Calculated properties

Neutral carbon at an interstitial site (C_i) in cubic Ta-Ni-Cu compound TaNi4Cu (F-43m) (supercell of 24 atoms) was studied in hybrid DFT (HSE06), where its DOS within ~0.4 eV of E_F equals 0.444 states/eV per atom.
Within LAK, triclinic S4Si3SnTe4 (P1) (remark: doubtful: it includes the strain energy of another functional's geometry) is found to have a mixing enthalpy with respect to P21/c SiSTe and P21/c SnSTe of 2.473 meV atom⁻¹.
Within DFT (r2SCAN), rhombohedral Ir-Co-Ni compound IrCo4Ni2(11-20) (R3m) (5.1 Å thin film) is found to have a magnetization M of 1.50 μB/atom.
Within DFT (r2SCAN), Ga substituting for Ge (site 4 of 4) in Sn5Ge7 (P-4m2) (1 in 14) is found to have a substitution energy E_sub of -0.04 eV.
A chlorine-for-selenium substitution (Cl_Se) in triclinic MoNbS3Se (P1) (1 in every 6 substituted) was studied in HSE06+D3(BJ), where its DOS within ~0.4 eV of E_F equals 0.291 states/eV per atom.
A slab cut parallel to the (110) plane of Mg-Zr-Zn compound MgZrZn2 (thickness ≈ 9 Å, In substituted for the outermost Mg) was studied in DFT (r2SCAN), where its work function equals 4.01 eV.
Within DFT-PBEsol, Ta substituting for Al in ScAlO3 perovskite (Pnma) (1 in 8) (remark: doubtful: differences from other cells or methods may come from unequal k-meshes, smearings or other settings) is found to have a largest atomic spin magnetic moment of 0.558 μ_B.
W substituting for Zr in Ca4Zr3TaN8 (R-3m) (1 in 6) was studied in BEEF-vdW, where its DOS within ~0.4 eV of E_F equals 0.217 states/eV per atom.
Within DFT-PBEsol, a neutral copper vacancy (V_Cu) in cubic Hf-Ir-Cu compound HfIrCu4 (F-43m) (supercell of 24 atoms) is found to have a DOS within ~0.4 eV of E_F of 0.616 states/eV per atom.
A molybdenum-for-hafnium substitution (Mo_Hf) in trigonal CrHfAs2 (chromium hafnium arsenide) (P-3m1) (1 in every 8 substituted) was studied in r2SCAN+rVV10, where its DOS within ~0.4 eV of E_F equals 0.418 states/eV per atom, its spin polarization near E_F equals -0.38 %, its net spin magnetic moment per cell equals 0.189 μ_B and its largest atomic spin magnetic moment equals 3.120 μ_B.
The neutral gallium self-interstitial (Ga_i) in monoclinic AlAs2Ga2P (C2) (supercell of 48 atoms) was studied in DFT-PBEsol, where its computed largest gap near E_F equals 0.951 eV and its computed energy gap between occupied and unoccupied states equals 0.000 eV.
Within DFT (r2SCAN), a neutral Al vacancy (site 2 of 4) in Ga3Al5As8 (Cm) (32-atom cell) is found to have an average outward relaxation of the first-neighbor shell around the defect of -0.087 Å and a maximum change in position of a host atom of 0.120 Å.
Neutral hydrogen at an interstitial site (H_i) in rhombohedral CaZrN2 (calcium zirconium nitride) (R-3m) (relative to the pure elements, supercell of 28 atoms) was studied in PET-OMAD-S (machine-learned potential), where its E_form equals 0.55 eV.
rhombohedral Cd3Mg2S4Te (R3m) was studied in DFT (r2SCAN), where its m_h* (harmonic average over directions) equals 0.488 m_0.
alpha-Ga4GeO8 was studied in hybrid DFT (HSE06), where its unit cell dimension a equals 12.25 Å, its cell length b equals 3.001 Å and its unit cell dimension c equals 9.398 Å. In experiments on it, a = 12.169, b = 3.005, c = 9.414 Å (diffraction, on the paper's own axes).
orthorhombic Fr3CsCuBr3 (francium cesium copper bromide) (Amm2) was studied in PET-MAD-S 1.6 (machine-learned potential), where its V/N equals 49.3 A^3/atom.
A vanadium-for-iron substitution (8-fold site) in η-Fe5Si3 (1 in every 20 substituted) was studied in r2SCAN+rVV10, where its DOS within ~0.4 eV of E_F equals 0.681 states/eV per atom, its spin polarization near E_F equals -55.95 %, its net spin magnetic moment per cell equals 36.71 μ_B and its largest atomic spin magnetic moment equals 2.369 μ_B.
tetragonal Au-Ag compound AuAg4(110) (I4/m) (4.5 Å thin film) was studied in hybrid DFT (HSE06), where its computed band gap equals 0.00 eV.
hexagonal U-Hg compound UHg2(10-10) (P6/mmm) (13.2 Å thin film) was studied in WC, where its DOS within ~0.2 eV of E_F equals 1.828 states/eV per atom, its spin polarization near E_F equals 55.95 % and its largest atomic spin magnetic moment equals 2.741 μ_B.
Within DFT (r2SCAN), monoclinic AlCu2InS2Se2(100) (C2) (5.5 Å thin film) is found to have a surface energy σ of 0.84 J m⁻².
Within DFT (r2SCAN), HgGa4P4Se (R3m) is found to have a ΔE_f of -0.45 eV per atom.
orthorhombic Fe-Ir compound Fe25Ir2 (Immm) (near configuration) was studied in HISS (remark: doubtful: it includes the strain energy of another functional's geometry), where its E_int of the pair (< 0 for attraction) equals 0.106 eV.
Within PET-OMat-S (machine-learned potential), BaSn2Ge2 (I4/mmm) is found to have an elastic stiffness c44 of 4.65 GPa, a Poisson's ratio (Hill) of 0.436, a polycrystalline longitudinal elastic wave velocity v_l of 3.062 km/s, a polycrystalline transverse sound velocity of 1.034 km/s and a θ_D from elastic constants of 113.3 K.
The (110) surface of BaSrCdPBi (Cmc21) (13.3 Å film) was studied in hybrid DFT (HSE06), where its surface energy σ equals 0.67 J m⁻².
Within DFT (LDA), monoclinic Mo3Se7TeV (Cm) is found to have a DOS within ~0.4 eV of E_F of 0.438 states/eV per atom.
The neutral lanthanum self-interstitial (La_i) in tetragonal La2Ni4P3 (lanthanum nickel phosphide) (I-4m2) (relative to the pure elements, supercell of 36 atoms) was studied in MACE-MPA-0 (machine-learned potential), where its E_form equals 1.40 eV.
cubic V-Mo-Fe compound V2MoFe(110) (Fm-3m) (6.2 Å thin film) was studied in DFT (r2SCAN), where its work function equals 4.76 eV.
A platinum-for-silicon substitution (Pt_Si) in stannite Cu2HgSiTe4 (I-42m) (1 in every 5 substituted) was studied in MACE-MPA-0 (machine-learned potential), where its substitution energy E_sub equals 0.35 eV.
Within hybrid DFT (HSE06), the (010) surface of monoclinic HgZn3Te4 (mercury zinc telluride) (Cm) (10.9 Å thin film) is found to have a CBM depth below vacuum of 3.58 eV.
Within MACE-MPA-0 (machine-learned potential), the (10-10) surface of hexagonal Hf6GaSb2 (hafnium gallium antimonide) (P-62m) (13.0 Å thin film) is found to have a surface energy σ of 1.36 J m⁻².
Within DFT-PBEsol, hexagonal YIr3B2 (yttrium iridium boride) (P6/mmm) is found to have a bulk elastic modulus of 267 GPa.
Pt substituting for Pd in NbPdSi (Pnma) (1 in 8) was studied in r2SCAN+rVV10, where its substitution energy E_sub equals -0.45 eV.